Computed values

1. 4H-Ag (P63/mmc), -1.2% uniaxial strain along [11-20]: HSE06 hybrid DFT lowest optical phonon at the zone centre (negative if imaginary) 42.36 cm⁻¹
2. Ni$_2$Sc$_2$Ge (No. 71), (010) biaxial strain, ε = +3%: DFT (PBEsol) lowest optical phonon at the zone centre (negative if imaginary) 111.5 cm⁻¹
3. ZrMnO$_3$ (No. 148): r2SCAN meta-GGA lowest optical phonon at the zone centre (negative if imaginary) 144.5 cm⁻¹
4. Sn4SSeTe2 (Pm), on the lattice of Ge4SSeTe2: r2SCAN+rVV10 lowest optical phonon at the zone centre (negative if imaginary) 37.27 cm⁻¹
5. Rh2PdSn (I4/mmm): DFT (PBEsol) lowest optical phonon at the zone centre (negative if imaginary) 134.0 cm⁻¹, resistivity from phonons at 300 K (in the basal plane) 30.59 μΩ cm, resistivity from phonons at 300 K (along c) 21.47 μΩ cm, electron-phonon coupling constant λ 0.494, electrons' mean free path at 300 K 3.938 nm
6. CSi$_3$ (No. 12): PET-OMat-S (machine-learned potential) lowest optical phonon at the zone centre (negative if imaginary) 110.0 cm⁻¹
7. CdZnFr$_2$I$_6$ (No. 164): PET-MAD-S 1.6 (machine-learned potential) lowest optical phonon at the zone centre (negative if imaginary) 23.72 cm⁻¹
8. PdSrH$_2$ (No. 166): vdW-DF-cx lowest optical phonon at the zone centre (negative if imaginary) 99.21 cm⁻¹
9. Zn$_2$CdRbKSe$_4$ (No. 8), fixed KRbMgZn$_2$Se$_4$ cell: r2SCAN meta-GGA lowest optical phonon at the zone centre (negative if imaginary) 38.38 cm⁻¹, mean electronic relative permittivity 5.129, long-wavelength refractive index (mean over directions) 2.265
10. AlMnCo$_2$ (No. 123): SevenNet-0 (machine-learned potential) lowest optical phonon at the zone centre (negative if imaginary) 102.3 cm⁻¹
11. H2Sn2SOI2 (Cm): rVV10 lowest optical phonon at the zone centre (negative if imaginary) -38.01 cm⁻¹
12. CaPt2B2C (I4/mmm): PET-OMat-S (machine-learned potential) lowest optical phonon at the zone centre (negative if imaginary) 88.75 cm⁻¹
13. AlNi$_6$As (No. 123): DFT (PBEsol) lowest optical phonon at the zone centre (negative if imaginary) 134.1 cm⁻¹
14. ZnCoMn$_2$ (No. 99), (100) biaxial strain, ε = -0.75%: r2SCAN meta-GGA lowest optical phonon at the zone centre (negative if imaginary) 167.2 cm⁻¹
15. AlZn$_2$Ni$_3$ (No. 65): DFT (PBEsol) lowest optical phonon at the zone centre (negative if imaginary) 137.3 cm⁻¹
16. Ti$_2$Mg$_2$SrO$_7$ (No. 44), under 8 GPa: r2SCAN meta-GGA lowest optical phonon at the zone centre (negative if imaginary) -103.8 cm⁻¹, mean electronic relative permittivity 4.764, long-wavelength refractive index (mean over directions) 2.183
17. Pt3Si2 (R-3m): MACE-MPA-0 (machine-learned potential) lowest optical phonon at the zone centre (negative if imaginary) -94.84 cm⁻¹
18. InSBr (Pmn21): rVV10 lowest optical phonon at the zone centre (negative if imaginary) 34.59 cm⁻¹
19. AlW$_3$Nb$_4$ (No. 47): MACE-MPA-0 (machine-learned potential) lowest optical phonon at the zone centre (negative if imaginary) 85.81 cm⁻¹
20. HfBaAs$_2$ (No. 166): SevenNet-0 (machine-learned potential) lowest optical phonon at the zone centre (negative if imaginary) 61.09 cm⁻¹
21. Cd$_6$Te$_5$Se (No. 8), (010) biaxial strain, ε = +1.5%: bond-order (force field) lowest optical phonon at the zone centre (negative if imaginary) 40.17 cm⁻¹
22. rutile GeO$_2$, (110) biaxial strain, ε = -1.5%: r2SCAN meta-GGA lowest optical phonon at the zone centre (negative if imaginary) 151.0 cm⁻¹, mean electronic relative permittivity 3.904, long-wavelength refractive index (mean over directions) 1.976; vs measured: unstrained GeO2 (P42/mnm): electronic permittivity = 4.1 (in the basal plane); unstrained GeO2 (crystalline, 6-coordinated Ge, P42/mnm): refractive index = 2.016 (at 589 nm, mean over crystal directions if anisotropic)
23. 1T-ZrTe2 (P-3m1), +3% uniaxial strain along [1-100]: rVV10 lowest optical phonon at the zone centre (negative if imaginary) 96.30 cm⁻¹
24. YScO$_2$ (No. 166): r2SCAN meta-GGA lowest optical phonon at the zone centre (negative if imaginary) 97.59 cm⁻¹
25. Mg2CdTe3 (Cmc21): DFT (PBEsol) lowest optical phonon at the zone centre (negative if imaginary) 31.74 cm⁻¹
26. Zr$_3$Sb$_2$O$_3$ (No. 63): SevenNet-l3i5 (machine-learned potential) (remark: doubtful: it relaxed to a cell whose proportions differ from the given one's by over 8%) lowest optical phonon at the zone centre (negative if imaginary) -78.40 cm⁻¹
27. Zn$_4$HgSSe$_4$ (No. 160), (10$\bar{1}$0) biaxial strain, ε = -0.5%: r2SCAN meta-GGA lowest optical phonon at the zone centre (negative if imaginary) 21.08 cm⁻¹
28. Al$_2$AgPtTi$_2$ (No. 187): DFT (PBEsol) lowest optical phonon at the zone centre (negative if imaginary) 79.04 cm⁻¹
29. Sn4SiGe5 (Imm2), -1% biaxial strain in the (010) plane: r2SCAN meta-GGA lowest optical phonon at the zone centre (negative if imaginary) 38.75 cm⁻¹
30. H$_4$NF-III, [110], [001] shear strain component = +3%: r2SCAN meta-GGA lowest optical phonon at the zone centre (negative if imaginary) 224.8 cm⁻¹
31. Be4SO3 (Amm2), +1% biaxial strain in the (001) plane: r2SCAN meta-GGA lowest optical phonon at the zone centre (negative if imaginary) 144.3 cm⁻¹, mean electronic relative permittivity 3.633, long-wavelength refractive index (mean over directions) 1.906
32. GaAlP2 (P-4m2), -2.4% biaxial strain in the (110) plane: r2SCAN meta-GGA lowest optical phonon at the zone centre (negative if imaginary) 105.3 cm⁻¹, mean lattice thermal conductivity at 300 K 48.82 W/(m K), lattice thermal conductivity across the c axis at 300 K 55.43 W/(m K), lattice thermal conductivity along the c axis at 300 K 35.59 W/(m K), mean lattice thermal conductivity at 300 K with a single isotope of each element 50.31 W/(m K)